Computed values

compound & symmetry & system & theory & remark & result & experimental value \\
\hline
monoclinic Zn3Al & No. 12 & -1% (010) biaxial strain & HISS & doubtful: the k-mesh, or the interpolation on it, may be too coarse & cell volume per atom 15 Å^3/atom & - \\
monoclinic Zn2CdGe3As6 & No. 5 & - & HSE06 & - & density of states within about 0.4 eV of the Fermi energy 0.049 states/eV per atom & - \\
Sn2Si3C4Ge & R3m & at 3 GPa & r²SCAN & - & softest optical mode frequency at q = 0 (negative if unstable) 68.23 1/cm & - \\
tetragonal CuHf2As3 & No. 115 & - & HSE06 & - & density of states within about 0.2 eV of the Fermi energy 0.245 states/eV per atom & - \\
tetragonal AgZn2InO4 & No. 121 & - & r²SCAN & - & cell volume per atom 14 Å^3/atom & - \\
Sc2Si3Ge & R-3m & - & HSE06 & - & density of states within about 0.2 eV of the Fermi energy 0.621 states/eV per atom & - \\
hexagonal CsAgS & No. 194 & fixed RbAgS cell & r²SCAN & - & theoretical smallest direct gap 1.210 eV & - \\
hexagonal NaBC & No. 194 & - & LDA & doubtful & total (electronic + ionic) dielectric constant 12 & - \\
Sr2CdP2 & P3m1 & - & GGA-PBEsol & - & polycrystalline shear modulus in the Voigt-Reuss-Hill approximation 22.49 GPa; aggregate Young's modulus Y (VRH) 56.53 GPa; single-crystal elastic constant C11 89.22 GPa; single-crystal elastic constant C12 32.21 GPa; single-crystal elastic constant C13 25.64 GPa & - \\
RbO2Cl & Cmcm & -1% biaxial strain in the (001) plane & HSE06 & - & theoretical bandgap energy 4.2 eV & - \\
TaHfV2N4 & Pmm2 & - & MACE-MPA-0 (machine-learned potential) & - & softest optical mode frequency at q = 0 (negative if unstable) 109.8 1/cm & - \\
tetragonal ordered Rb0.5K0.5AuC2 & No. 115 & - & LDA & - & ΔH_f 0.3 eV atom⁻¹ & - \\
tetragonal Zn6S3Se2Te & No. 115 & - & GGA-PBEsol & doubtful & ε_∞ (isotropic average) 7.112; mean phonon thermal conductivity κ_ph at a temperature of 300 K 12.23 W/(m K); κ_L perpendicular to c at room temperature 13.47 W/(m K); lattice thermal conductivity κ_L along c at room temperature 9.751 W/(m K); directionally averaged lattice thermal conductivity at room temperature without isotope scattering 12.71 W/(m K); direction-averaged n(0) 2.667 & - \\
orthorhombic Ba2PtO4 & No. 65 & - & SG4 & without LO-TO splitting & highest-frequency Γ mode without LO–TO splitting 519 1/cm & - \\
tetragonal ScRhIr2 & No. 123 & - & r²SCAN & - & softest optical mode frequency at q = 0 (negative if unstable) 119.1 1/cm & - \\
stannite-type Cu2FeGeSe4 & - & - & HSE06 & - & magnetization M 0.0 μ_B/atom & - \\
cubic NbW2Mo & No. 216 & - & HISS & doubtful & density of states within about 0.2 eV of the Fermi energy 0.284 states/eV per atom & - \\
rhombohedral ordered GaP0.2As0.6Sb0.2 & No. 160 & - & HSE06 & - & theoretical smallest direct gap 0.511 eV & - \\
monoclinic vanadium(III) oxychloride & No. 12 & - & rVV10 & doubtful & highest spin moment of any atom 1.609 μ_B & VOCl (Pmmn): ordered moment = 1.3 μB (for V, roughly, at 2 K, by neutron diffraction, on a powder) \\
trigonal MnHfN2 & No. 156 & - & HSE06 & doubtful: a missing or small moment may come from starting with too little spin, or none; without LO-TO splitting & highest-frequency Γ mode without LO–TO splitting 732 1/cm & - \\
triclinic iodine trichloride & No. 2 & under an applied pressure of 6 GPa & PBEsol+D3 & - & theoretical smallest direct gap 0.812 eV & - \\
tetragonal ordered Sr0.25Ca0.75S & No. 123 & uniaxially strained by +0.75% along [110] & HSE06 & - & theoretical bandgap energy 3.4 eV & - \\
WNbRuNi & Pmmm & - & r²SCAN & - & e-ph coupling constant 0.559; electron MFP at room temperature 5.654 nm & - \\
cubic ReRuRhGe & No. 216 & - & MACE-MPA-0 (machine-learned potential) & - & softest optical mode frequency at q = 0 (negative if unstable) 54.75 1/cm & - \\
FeCo4Pd & P3m1 & - & LAK & - & magnetization M 1.8 μ_B/atom & - \\
C15 LaRu2 & Fd-3m & - & r²SCAN & - & softest optical mode frequency at q = 0 (negative if unstable) -71.10 1/cm & - \\
cubic ordered PdGe0.5Si0.5 & No. 225 & - & SCAN+rVV10 & - & cell volume per atom 14 Å^3/atom & - \\
monoclinic MnRuP4 & No. 10 & fixed MnRuAs4 cell & r²SCAN & doubtful; without LO-TO splitting & highest-frequency Γ mode without LO–TO splitting 378 1/cm & - \\
tetragonal MgPt2In & No. 139 & - & vdW-DF3-opt1 & - & ΔH_f -0.7 eV atom⁻¹ & - \\
monoclinic PbCdSn2Se4 & No. 10 & uniaxially strained by +1.5% along [100] & HSE06 & - & elastic strain energy 0.950 meV per atom; uniaxial stress σ (positive in tension) 0.793 GPa & - \\
trigonal Ba2CaMg6Sb6 & No. 162 & - & r²SCAN & - & mean phonon thermal conductivity κ_ph at a temperature of 300 K 3.452 W/(m K); κ_L perpendicular to c at room temperature 3.555 W/(m K); lattice thermal conductivity κ_L along c at room temperature 3.248 W/(m K); directionally averaged lattice thermal conductivity at room temperature without isotope scattering 3.489 W/(m K) & - \\
orthorhombic ordered Cd0.25Zn0.75Se0.25Te0.25S0.5 & No. 25 & - & GGA-PBEsol & - & ΔH_f -0.6 eV atom⁻¹ & - \\